Calculated properties

MgGeO3 in R32, +1.6% biaxial strain in the (11-20) plane, other dimensions held by r2SCAN meta-GGA => effective mass of electrons 0.32 m_0
trigonal Ga2AlAs3 in P3m1 by DFT (PBEsol) => effective mass of electrons 0.05 m_0
wurtzite CdTe in P63mc, biaxially strained by -1% in the (0001) plane by DFT-LDA => effective mass of electrons 0.06 m_0 [lab value: unstrained CdTe (F-43m): electron mass 0.11 m_e (density-of-states)]
orthorhombic Pb2SnTiO6 in Pmm2 by DFT (PBEsol) => effective mass of electrons 0.82 m_0
trigonal ordered In0.5Sc0.5N in P3m1, +2% strain applied along the [1-100] axis by rev-vdW-DF2 => effective mass of electrons 0.19 m_0
WMo3O12 in Pm, -0.75% uniaxial strain along [100] by rVV10 => effective mass of electrons 0.87 m_0
ZnSnO2 in P4/nmm by mBJ => effective mass of electrons 0.37 m_0
trigonal YGa4BN6 in P3m1 by rSCAN => effective mass of electrons 0.23 m_0
monoclinic GaAlO3 in Cm by DFT (PBEsol) => effective mass of electrons 0.31 m_0
sphalerite (ZnS) by DFT (PBEsol) => effective mass of electrons 0.17 m_0 [lab value: electron mass 0.2 m_e (infrared cyclotron resonance in pulsed fields)]
Hf2IrAgSn2 in R3m, +0.8% uniaxial strain along [1-100] by DFT-LDA (remark: doubtful) => effective mass of electrons 0.43 m_0
elpasolite Cs2AgSbCl6 by BLYP => effective mass of electrons 0.37 m_0